First-principles data

r2SCAN meta-GGA predicts that Ge4Ni4TiZr3 (P-43m, #215) has an isotropic aggregate VS of 3.512 km s⁻¹ and a Debye temperature derived from elastic moduli of 458.3 K.

DFT (PBEsol) predicts that Ti substituting for Sc (site 1 of 2) in Sc2Se3 (C2/c) (1 in 12) (remark: doubtful) has a net magnetic moment of the simulation cell (spin only) of 0.111 μB and a highest spin moment of any atom of 0.065 μB.

HSE06 hybrid DFT predicts that Br2CdCl2Rb2 (I4/mmm, #139) has a calculated maximum gap around the Fermi energy of 4.082 eV and a calculated energy separation between the highest filled and lowest empty states of 4.082 eV.

r2SCAN+SOC gives Al substituting for Sn (next to 2 Ag, 6 Cu and 4 Ni) in Ni4AgCu4Sn3 (Cm) (1 in 9) an average DOS within approximately ±0.4 eV of the Fermi level of 0.476 states/eV per atom.

DFT (PBEsol) predicts that Cu2IrNi2Ta (Imm2, #44) has an average DOS within approximately ±0.4 eV of the Fermi level of 0.744 states/eV per atom, a highest zone-center phonon frequency of the computed cell of 427.1 cm-1 and a mixing enthalpy with respect to F-43m TaIrCu4 and F-43m TaIrNi4 of 17.73 meV atom⁻¹.

When bulk Ba2FInO3 (P4/nmm) is measured, the band gap is 4.28 eV (powder, diffuse reflectance). sX-LDA predicts that a (100)-oriented surface of Ba2FInO3 (P4/nmm, #129) (4.2 Å thin film) has a calculated band gap of 2.88 eV.

DFT (PBEsol) predicts that Mg5Se4SrTe2 (C2, #5) has a hole conductivity effective mass (directional harmonic mean) of 0.341 m_0 and a mixing enthalpy with respect to C2/m SrMg5Te6 and C2/m SrMg5Se6 of 22.79 meV atom⁻¹.

HLE17 gives In incorporated on the Cr sublattice in Ba2CrO6Zr (Fm-3m, #225) (site fraction 1/4) an average DOS within approximately ±0.4 eV of the Fermi level of 0.430 states/eV per atom, a spin polarisation near the Fermi level of 65.14 %, a net magnetic moment of the simulation cell (spin only) of 5.002 μB and a highest spin moment of any atom of 2.145 μB.

MACE-MPA-0 (machine-learned potential) predicts that a (010)-oriented surface of H2INa3 (Immm, #71) (9.4 Å thin film) has a surface formation energy of 0.25 J/m2.

DFT-LDA predicts that Ta incorporated on the Ge sublattice in CdGeP2 chalcopyrite (site fraction 1/8) (remark: doubtful: it includes the strain energy of another functional's geometry) has a substitutional energy of 0.75 eV.

r2SCAN+rVV10 predicts that a neutral Pd-on-Fe antisite (site 4 of 4) in Fe15Pd (Pm-3m) (32-atom cell) has an average DOS within approximately ±0.4 eV of the Fermi level of 0.593 states/eV per atom, a spin polarisation near the Fermi level of -56.28 %, a net magnetic moment of the simulation cell (spin only) of 79.07 μB and a highest spin moment of any atom of 2.858 μB.

r2SCAN meta-GGA predicts that a (10-10)-oriented surface of Co3Fe2Ge (P-3m1, #164) (3.4 Å thin film) has an average DOS within approximately ±0.2 eV of the Fermi level of 0.597 states/eV per atom, a spin polarisation near the Fermi level of -37.46 % and a highest spin moment of any atom of 3.152 μB.

HSE06 hybrid DFT gives C2Hf3N (P-3m1, #164) (remark: doubtful: it includes the strain energy of another functional's geometry) an E_f of -1.37 eV atom⁻¹.

DFT (PBEsol) gives a (10-10)-oriented surface of Au2Cu3In (P-62m, #189) (8.5 Å thin film) a work function φ of 5.02 eV.

HSE06 hybrid DFT gives As incorporated on the Ge sublattice in Ge2N2O (Cm, #8) (site fraction 1/12) a lattice constant a of 5.769 angstrom, a lattice constant b of 9.417 angstrom, a c of 5.136 angstrom, an average distance from the dopant site to its 4 nearest neighbors of 1.881 angstrom and an atomic volume change ΔΩ/Ω0 of 0.305 %.

r2SCAN meta-GGA predicts that In substituting for Ru in Ba2LaRuO6 (R-3) (1 in 4) (remark: not the ground state) has a lattice constant a of 6.119 angstrom, a c of 14.76 angstrom, an average distance from the dopant site to its 6 nearest neighbors of 2.133 angstrom and an atomic volume change ΔΩ/Ω0 of 1.656 %.

vdW-DF-C09 gives a (110)-oriented surface of CoMoTa2 (P4/mmm, #123) (4.5 Å thin film) a work function φ of 4.16 eV.

PET-OMat-S (machine-learned potential) predicts that Cd incorporated on the vanadium sublattice (site 2 of 2) in MoS8TiV2 (Pmm2, #25) (site fraction 1/4) (remark: doubtful: it includes the strain energy of another functional's geometry) has a substitutional energy of 4.78 eV.

DFT (PBEsol) predicts that a (100)-oriented surface of BLaNPt (P4/nmm, #129) (3.8 Å thin film) has a work function φ of 3.02 eV.

HSE06 hybrid DFT predicts that a (100)-oriented surface of Cl5Cs2Tl (I4mm, #107) (11.6 Å thin film) has a surface formation energy of 0.08 J/m2.

DFT (PBEsol) gives a (100)-oriented surface of Co4Ni (C2/m, #12) (3.5 Å thin film) a mean distance to the closest neighbouring atom of 2.340 angstrom, a z_max − z_min of the slab's atomic positions of 2.603 angstrom and a smallest interatomic separation of 2.325 angstrom.

DFT (PBEsol) gives GeLaNi (P4/nmm, #129) an average DOS within approximately ±0.4 eV of the Fermi level of 0.866 states/eV per atom.

MS0 predicts that Hf incorporated on the Nb sublattice in Mo4Nb (I4/m, #87) (site fraction 1/5) (remark: doubtful: it includes the strain energy of another functional's geometry) has a substitutional energy of 0.02 eV.

r2SCAN meta-GGA gives VW2Cr3 (P4/mmm) a lattice constant a of 2.982 angstrom, a c of 8.899 angstrom, a mass density of 12.05 g/cm³, a mean distance to the closest neighbouring atom of 2.571 angstrom and a smallest interatomic separation of 2.553 angstrom.

DFT-LDA gives a sheet of Al2Se3 (P3m1) (3 layers) (remark: doubtful) a work function φ of 6.57 eV.

DFT (PBEsol) predicts that In3Al2P4As (Imm2) has a hole conductivity effective mass (directional harmonic mean) of 0.207 m_0, a Hill shear modulus of 35.57 GPa, a Hill-averaged Young's modulus of 91.59 GPa, a Poisson's ratio from the Hill-averaged bulk and shear moduli of 0.288 and a calculated Vickers hardness (empirical relation) of 5.371 GPa.

DFT-LDA gives Al3As3Ga3P2Sb (Cm, #8) a cell volume per atom of 22.6 Å^3/atom.

Experiment gives O3W (P21/c) a formation enthalpy of -842.9 kJ/mol. HSE06 hybrid DFT gives monoclinic O3W (P21/c, #14) (remark: doubtful: it includes the strain energy of another functional's geometry) an E_f of -2.12 eV atom⁻¹.

HSE06 hybrid DFT predicts that AlLaO5Si (C2/c, #15) has a mass density of 4.977 g/cm³, a mean distance to the closest neighbouring atom of 1.759 angstrom, a lattice constant a of 6.598 angstrom, a lattice constant b of 8.774 angstrom, a c of 6.759 angstrom and a conventional-cell β of 110.9 degrees.

r2SCAN+D3(BJ)-ATM gives C substituting for B in Sc2Rh5CuB2 (P4/mbm) (1 in 8) a substitutional energy of 1.76 eV.

HSE06 hybrid DFT predicts that a (10-10)-oriented surface of Al3RuSc3Sn2 (P-62m, #189) (6.0 Å thin film) has a work function φ of 3.98 eV.

MS-B86bl gives a (010)-oriented surface of BiMoTi4 (C2/m, #12) (6.8 Å thin film) a work function φ of 3.27 eV.